Computed values

* wurtzite indium phosphide: HSE06 computed energy gap 1.28 eV [observed: InP (wurtzite, P63mc): band gap 1.49 eV (nanostructure, 10 K, transient Rayleigh scattering)]
* In3GaO6 in R3, +0.75% biaxial strain in the (0001) plane: HSE06@PBE computed minimum direct energy gap 2.979 eV
* W7Re in C2/m: SevenNet-0 (machine-learned potential) compression modulus 308 GPa
* WSTe in P-3m1, -2.25% equibiaxial strain in (0001): SevenNet-0+D3(BJ) (machine-learned potential) (remark: without LO-TO splitting) highest-frequency Γ mode without LO–TO splitting 376 cm-1
* geikielite (magnesium titanate) in R-3: PBEsol (remark: without LO-TO splitting) highest-frequency Γ mode without LO–TO splitting 702 cm-1 [observed: highest zone-centre phonon 714 cm⁻¹ (powder, 293 K, Raman spectroscopy)]
* Ca3ZnO4 in Pm-3m: rigid-ion Morse (force field) (remark: without LO-TO splitting) highest-frequency Γ mode without LO–TO splitting 576 cm-1
* InAlAsN in Pmm2: PBE average DOS within approximately ±0.2 eV of the Fermi level 0.275 states/eV per atom, average Fermi velocity 7.157 10⁵ m/s
* ThOs2B2 in Fddd, +0.5% equibiaxial strain in (010): SevenNet-l3i5 (machine-learned potential) volume per atom 15.4 Å³ per atom
* calcium oxide: GW (G₀W₀@PBE) computed energy gap 5.98 eV [observed: band gap 7.0 eV]
* HfSnO4 in R-3m: PBEsol computed minimum direct energy gap 2.784 eV
* cubic SrSnO3 in Pm-3m: PBEsol wavenumber of the lowest-lying optical phonon at the Brillouin zone centre (negative if imaginary) 60.19 cm-1, mean electronic dielectric constant ε_∞ 4.304, static refractive index n(0) averaged over directions 2.075, n_e − n_o 0.000
* Mg2CdZnO4 in P4/mmm, -1.5% biaxial strain in the (100) plane, other dimensions held: PBE elastic strain energy 5.738 meV/atom, average in-plane normal stress (+ tensile, − compressive) -5.514 GPa
* Ga2AlPAs2 in P3m1, under uniaxial strain of +2.4% in the [0001] direction, other dimensions fixed: PBE (remark: doubtful) static dielectric constant 14.4
* TiV2NbO8 in C2/m, +1.6% equibiaxial strain in (010): MACE-MPA-0 (machine-learned potential) elastic strain energy 4.268 meV/atom, average in-plane normal stress (+ tensile, − compressive) 3.813 GPa
* ZrHf2SiO8 in Pm: WC formation energy per atom -3.41 eV per atom
* LaTaP2Cl2 in R-3m, at 4 GPa: r2SCAN (remark: doubtful: the gap is so narrow that the bands may be crossed or inverted) computed energy gap 0.10 eV